PET-OMAD-S (machine-learned potential) run on ordered Ge0.25Si0.75 (space group R-3m) finished: average volume per atom = 22.1 Å³ per atom
PBE0@PBE run on BaSb2O6 (space group P-31m) finished: calculated band gap E_g = 5.24 eV
PET-MAD-S 1.6 (machine-learned potential) run on ZrOS (space group P-4m2) (remark: doubtful: it relaxed to a cell whose proportions differ from the given one's by over 8%) finished: average volume per atom = 20.3 Å³ per atom; vs experiment: ZrOS (P213): volume = 15.40 Å³/atom (diffraction)
DFT (PBEsol) run on ordered Sn0.25Si0.75 (space group Fmm2), ε_biax = +0.75% in the (010) plane finished: lowest zone-center optical phonon frequency (negative if imaginary) = 88.28 cm⁻¹
DFT (PBE) run on Ca2FeTaO6 (space group P4/mmm) finished: net magnetic moment μ = 0.35 μB/atom
r2SCAN meta-GGA run on NbSe2, atomically thin sheet, uniaxially strained by +3% along a shortest lattice vector, transverse dimensions unchanged finished: N(E) within ~0.2 eV of E_F = 0.684 states/eV per atom, ΔE vs. the undeformed cell = 7.080 meV atom⁻¹, σ_2D (uniaxial, tensile positive) = 2.284 N/m
DFT (PBEsol) run on SrAgMnAs2 (space group I-4m2) finished: formation energy from the elements = -0.45 eV atom⁻¹
r2SCAN meta-GGA run on CaZnO2 (space group R-3m), pressurized to 12 GPa finished: calculated band gap E_g = 3.94 eV
DFT (PBEsol) run on MnTe (space group P63/mmc), +2% strain applied along the [11-20] axis (remark: not the ground state; doubtful) finished: lattice parameter c = 5.648 Å, average nearest-neighbor distance = 2.763 Å, shortest Te–neighbor distance in the first coordination shell = 2.763 Å, maximum first-shell bond length around tellurium = 2.788 Å, mean transverse strain ε_trans = -0.577 %; vs experiment: unstrained MnTe (P63/mmc): a = 4.116, c = 6.661 Å (polycrystal, 4 K, neutron powder diffraction)
PET-MAD-S 1.6 (machine-learned potential) run on InGa5As6 (space group P31m) finished: average volume per atom = 23.7 Å³ per atom
DFT (PBE) run on Mn6RuPdN2 (space group P4/mmm), ε_biax = +0.75% in the (001) plane (remark: doubtful) finished: average volume per atom = 11.8 Å³ per atom
optB88-vdW run on VReS4, sheet, +4.5% uniaxial strain along a shortest lattice vector finished: EA = 4.86 eV
MACE-MPA-0 (machine-learned potential) run on BaSrZr2O6 (space group Amm2) finished: average volume per atom = 15.1 Å³ per atom
r2SCAN meta-GGA run on ordered Si0.5Ge0.5 (space group P-6m2), ε_biax = +1.6% in the (0001) plane finished: average volume per atom = 21.9 Å³ per atom
DFT (PBEsol) run on W2Mo2Ru3Rh (space group Pm), -2.4% uniaxial strain along [100] finished: N(E) within ~0.2 eV of E_F = 0.799 states/eV per atom, ΔE vs. the undeformed cell = 9.389 meV atom⁻¹, σ_uniaxial (tensile > 0) = -8.295 GPa
DFT (PBEsol) run on ordered W0.25Mo0.75N (space group C2/m), ε_biax = +2.4% in the (100) plane finished: average volume per atom = 10.2 Å³ per atom
DFT (PBE) run on BaSc2TiO6 (space group Imm2) (remark: doubtful: it includes the strain energy of another functional's geometry) finished: formation energy from the elements = -3.13 eV atom⁻¹
DFT (PBEsol) run on NbNO5 (space group P4/nmm) finished: B_0 = 154 GPa
r2SCAN meta-GGA run on Ga3AlAs4 (space group P3m1), +2.4% uniaxial strain along [0001] finished: lowest zone-center optical phonon frequency (negative if imaginary) = 56.12 cm⁻¹
r2SCAN meta-GGA run on SnF2 (space group P41212) finished: calculated band gap E_g = 3.67 eV
PET-OMat-S (machine-learned potential) run on Cu4O2SeS (space group P2), ε_biax = -2.25% in the (001) plane finished: average volume per atom = 14.3 Å³ per atom
DFT (PBE) run on Pb3ZrTi2O9 (space group P4/mmm) finished: average volume per atom = 13.3 Å³ per atom
DFT (PBEsol) run on MgAl (space group P4/mmm) finished: N(E) within ~0.2 eV of E_F = 0.404 states/eV per atom, average Fermi velocity = 11.66 10⁵ m/s, Voigt–Reuss–Hill shear modulus = 33.19 GPa, Hill-averaged Young's modulus = 83.55 GPa, C11 = 103.9 GPa, C12 = 27.12 GPa
SevenNet-0+D3(BJ) (machine-learned potential) run on Cs2CdTe2O6 (space group R-3m) finished: lowest zone-center optical phonon frequency (negative if imaginary) = 47.05 cm⁻¹
DFT-LDA run on TiSO5 (space group Pnma) (remark: doubtful: it includes the strain energy of another functional's geometry) finished: formation energy from the elements = -2.43 eV atom⁻¹; vs experiment: TiSO5 (phase not stated): formation enthalpy = -1637 kJ/mol (298 K)
DFT (PBE) run on Mg4Zn3O7 (space group Imm2), ε_biax = +2% in the (010) plane finished: calculated direct band gap = 2.160 eV
DFT-LDA run on CaI2 (space group Pnnm), +0.8% uniaxial strain along [010] finished: average volume per atom = 37.9 Å³ per atom
DFT (PBE) run on Co2Ni2GeSi (space group P-6m2) finished: net magnetic moment μ = 0.12 μB/atom
DFT-LDA run on Ca2CoAg (space group P4/mmm) finished: net magnetic moment μ = 0.15 μB/atom
DFT (PBE) run on wurtzite MgS finished: lowest zone-center optical phonon frequency (negative if imaginary) = 89.11 cm⁻¹, mean clamped-ion dielectric constant = 4.015, zero-frequency electronic refractive index (directional average) = 2.004, refractive index difference n_e − n_o = 0.025; vs experiment: MgS (B1, Fm-3m): refractive index = 2.271 (at 589 nm); MgS (rock-salt, Fm-3m): electronic permittivity = 5.11
SevenNet-l3i5 (machine-learned potential) run on NaSnS2 (space group P4/mmm) finished: average volume per atom = 21.6 Å³ per atom
DFT (PBE) run on NbVO4 (space group P2/m) (remark: not the ground state) finished: net magnetic moment μ = 0.00 μB/atom